Simulation summary

* half-Heusler MnPdSb, ferromagnetic: LDA N(E) within ~0.4 eV of E_F 0.281 states/eV per atom, degree of spin polarisation around E_F 61.45 %, max. atomic spin moment m_s 3.640 μ_B; vs measured: MnPdSb (F-43m): ordered moment = 3.95 μB (for Mn, XMCD sum rules)
* orthorhombic GeSc2SeTe3 [Imm2, orthorhombic], +3% [010] uniaxial strain, lateral dimensions fixed: LDA uniaxial stress (tension positive) 4.082 GPa
* carobbiite (KF), under an applied pressure of 5 GPa: r²SCAN a-axis length 5.132 Å, ρ 2.855 g/cc, nearest-neighbor distance averaged over all atoms 2.566 Å, shortest bond length from F to its first coordination sphere 2.566 Å, maximum first-shell bond length around fluorine 2.566 Å, ΔV/V -10.09 %; vs measured: KF (Fm-3m) at ambient pressure: a = 5.33 Å; KF (carobbiite, Fm-3m) at ambient pressure: density = 2.48 g/cm³
* FePI [Pmn21], +1% uniaxial strain along [010]: MACE-MPA-0 (machine-learned potential) (remark: doubtful: it relaxed to a cell whose proportions differ from the given one's by over 8%) cell volume per atom 19.6 Å3/atom
* rhombohedral SnGeTe2 [R-3m, rhombohedral]: r²SCAN cell volume per atom 29.4 Å3/atom
* rhombohedral Hg5STe4 [R3m, rhombohedral]: SCAN (remark: doubtful: it includes the strain energy of another functional's geometry) formation energy from the elements -0.13 eV per atom
* AlSb: PET-MAD-S 1.6 (machine-learned potential) Voigt–Reuss–Hill shear modulus 26.29 GPa, E_VRH 67.27 GPa, C11 73.93 GPa, C12 39.32 GPa, C44 34.79 GPa, VRH Poisson's ratio 0.280; vs measured: shear modulus = 31.9 GPa, Young's modulus = 79.4 GPa (zincblende, isotropic polycrystal average), C11 = 89.39 GPa (sphalerite, 300 K, ultrasonic wave propagation), C12 = 44.3 GPa (300 K), C44 = 41.6 GPa (cubic ZnS structure), Poisson's ratio = 0.26 (polycrystal, 298 K)
* monoclinic V3Mn3Sn2 [Pm, monoclinic], under an applied pressure of 7.5 GPa: LDA (remark: doubtful) cell volume per atom 13.1 Å3/atom
* hexagonal K3Au3Bi2 [P-6m2, hexagonal]: r²SCAN ρ 7.786 g/cc, nearest-neighbor distance averaged over all atoms 3.036 Å, a-axis length 5.341 Å, c-axis length 9.722 Å, first-shell ⟨d⟩ at the Au site 3.380 Å
* Ba3Zn2As4 [C2/m]: PET-OMat-S (machine-learned potential) cell volume per atom 28.9 Å3/atom; vs measured: volume = 28.08 Å³/atom (296 K, diffraction)
* cubic CaGa5 [F-43m, cubic]: MACE-MPA-0 (machine-learned potential) incompressibility 41 GPa
* cubic Na4Br3Cl [Pm-3m, cubic], in the unit cell of Ag4Br3Cl: PBEsol lowest zone-center optical phonon frequency (negative if imaginary) 50.97 cm^-1
* orthorhombic HfWSi4 [Cmmm, orthorhombic]: r²SCAN formation energy from the elements -0.25 eV per atom
* ZrTi6PtSi8 [Pm], at 2.5 GPa: LDA N(E) within ~0.4 eV of E_F 0.522 states/eV per atom
* orthorhombic MnFePd3Ni3 [Pmmm, orthorhombic], under an applied pressure of 3 GPa: PBEsol magnetization M 1.21 Bohr magnetons per atom
* hexagonal CrNb3S6 [P6_322, hexagonal], ↑↓↑↓ spin stacking of (0001) planes: PBEsol magnetization M 0.00 Bohr magnetons per atom; vs measured: CrNb3S6 (P6322): saturation moment per atom = 0.27 μB (magnetometry)
* cubic BaZr3 [Fm-3m, cubic]: PBE cell volume per atom 26.7 Å3/atom
* tetragonal Pt6GaAs [P4/mmm, tetragonal]: r2SCAN+rVV10 N(E) within ~0.2 eV of E_F 0.653 states/eV per atom
* hexagonal ScPbPBr2 [P-6m2, hexagonal]: GW (G₀W₀@PBE) calculated E_g (direct) 1.608 eV
* monoclinic Cs3BrI2 [C2/m, monoclinic], ε_biax = +3% in the (010) plane, all other strains zero: PBEsol harmonic average of the effective mass of holes over crystal directions 1.162 mₑ, E_strained − E_unstrained 6.620 meV per atom, average in-plane normal stress (+ tensile, − compressive) 0.763 GPa
* cubic LiInAuSn [F-43m, cubic]: r2SCAN+SOC cell volume per atom 20.3 Å3/atom
* tetragonal PdPb2 [I4/mcm, tetragonal], ε_biax = +4.5% in the (001) plane, all other strains zero: PET-OMat-S (machine-learned potential) E_strained − E_unstrained 34.48 meV per atom, average in-plane normal stress (+ tensile, − compressive) 4.445 GPa
* orthorhombic CdHgH2F2 [Cmmm, orthorhombic]: vdW-DF-C09 N(E) within ~0.2 eV of E_F 0.164 states/eV per atom
* thortveitite-type Cd2As2O7 [C2/m], -0.75% biaxial strain in the (001) plane: PBE (remark: doubtful: the differences between the cells may be largely numerical noise or rounding) m_e* 0.27 mₑ
* monoclinic Ta2W2Mo3 [C2/m, monoclinic], biaxially strained by -2.4% in the (001) plane: PET-OMat-S (machine-learned potential) cell volume per atom 16.2 Å3/atom
* rhombohedral Li16Sb2N8O [R-3, rhombohedral]: PBEsol calculated electronic band gap 2.43 eV
* trigonal InBNSb [P3m1, trigonal]: LDA (remark: doubtful: it includes the strain energy of another functional's geometry) formation energy from the elements 0.04 eV per atom
* tetragonal BaSrBi [I4/mmm, tetragonal], biaxially strained by -1% in the (001) plane: PBEsol a-axis length 5.015 Å, c-axis length 18.64 Å, ρ 6.147 g/cc, nearest-neighbor distance averaged over all atoms 3.422 Å, shortest bond length from Bi to its first coordination sphere 3.359 Å, maximum first-shell bond length around bismuth 3.632 Å
* trigonal CaMg2Sb2 [P-3m1, trigonal], biaxially strained by -0.75% in the (0001) plane: PBEsol E_strained − E_unstrained 0.990 meV per atom, average in-plane normal stress (+ tensile, − compressive) -0.748 GPa
* ZnSe: MACE-MPA-0 (machine-learned potential) cell volume per atom 23.7 Å3/atom; vs measured: volume = 22.76 Å³/atom (diffraction)
* Zn3GaAlO6 [R3m], -3% uniaxial strain along [0001]: PBE m_e* 0.24 mₑ
* hexagonal CsCdBr3 [P6_3/mmc, hexagonal], [11-20] axis strained uniaxially by +2%: PBE cell volume per atom 37.7 Å3/atom; vs measured: unstrained CsCdBr3 (P63mc): volume = 34.87 Å³/atom (293 K, diffraction)